DFT results

crystal & space group & case & observed & theory & result \\
\hline
argutite (GeO$_{2}$) & - & +1% strain applied along the [100] axis & unstrained GeO2 (P42/mnm): a = 4.395, c = 2.86 Å (X-ray diffraction); unstrained GeO2 (tetragonal, P42/mnm): density = 6.24 g/cm³ & DFT-PBEsol & unit-cell parameter c 2.882 Å; density 6.123 g/cm³; mean nearest-neighbour (NN) spacing 1.885 Å; minimum first-shell distance around O 1.885 Å; distance from O to its farthest first-shell neighbor 1.923 Å; ⟨ε$_{⊥}$⟩ -0.326 % \\
ordered Ge$_{0.875}$Si$_{0.125}$ & P-4m2 & +2% strain applied along the [100] axis & - & DFT (r2SCAN) & unit-cell parameter c 11.17 Å; density 4.904 g/cm³; mean nearest-neighbour (NN) spacing 2.441 Å; minimum first-shell distance around Si 2.415 Å; distance from Si to its farthest first-shell neighbor 2.436 Å; ⟨ε$_{⊥}$⟩ -0.306 % \\